As measured, MgMoO4 (C2/m) at ambient pressure has a volume of 13.23 Å³/atom (293 K, diffraction). According to SCAN+rVV10, wolframite-type MgMoO4 in P2/c (at 2 GPa) has a volume of 11 Å³/atom.
As measured, Nb3In (Pm-3n) has a volume of 18.64 Å³/atom (diffraction). At the HSE level, Nb3In in P6_3/mmc, #194 shows a volume of 19 Å³/atom.
At the rVV10 level, HfSnPtS6 in P312, #149 shows a volume of 23 Å³/atom.
At the r²SCAN level, Cu2HgSnTe4 in I-42m, #121 shows a volume of 30 Å³/atom.
At the DFT-LDA level, Mg4ZnO5 in I4/m shows a volume of 9 Å³/atom.
According to HSE06+D3(BJ), MoSTe in Cm has a volume of 20 Å³/atom.
At the HISS level, Hf2GaN in P63/mmc (+1% uniaxial strain along [1-100]) shows a volume of 15 Å³/atom.
According to rSCAN, In2NP in P3m1, #156 has a volume of 20 Å³/atom.
In experiments on unstrained CdS (F-43m), the volume is 24.81 Å³/atom (diffraction). At the r²SCAN level, rock salt cadmium sulphide in Fm-3m, #225 (ε_biax = +3% in the (111) plane) shows a volume of 21 Å³/atom.
According to optB86b-vdW, Sr2Ir2GaGe in P4mm has a volume of 23 Å³/atom.
At the MACE-MPA-0+D3(BJ) (machine-learned potential) level, AgHg2InSe2S2 in Fmm2, #42 shows a volume of 27 Å³/atom.
According to r²SCAN, Be2SnGeAs4 in I-4 (+2% biaxial strain in the (001) plane) has a volume of 22 Å³/atom.